First-principles data

Ge2Ga2S5 (space group P-3m1) | rev-vdW-DF2 | mean atomic volume: 19 Å^3/atom
PbSiCSn (space group P3m1, trigonal) | PET-OMat-S (machine-learned potential) (remark: without LO-TO splitting) | maximum zone-center phonon frequency (no LO-TO splitting): 759 cm-1
Al2SeS (space group P-6m2, hexagonal) | PBE+D3(BJ) | theoretical smallest direct gap: 2.391 eV
HgS (mercury(II) sulfide) (space group P63/mmc, hexagonal) | DFT-LDA | mean atomic volume: 20 Å^3/atom [lab value: HgS (F-43m): volume 25.05 Å³/atom (diffraction)]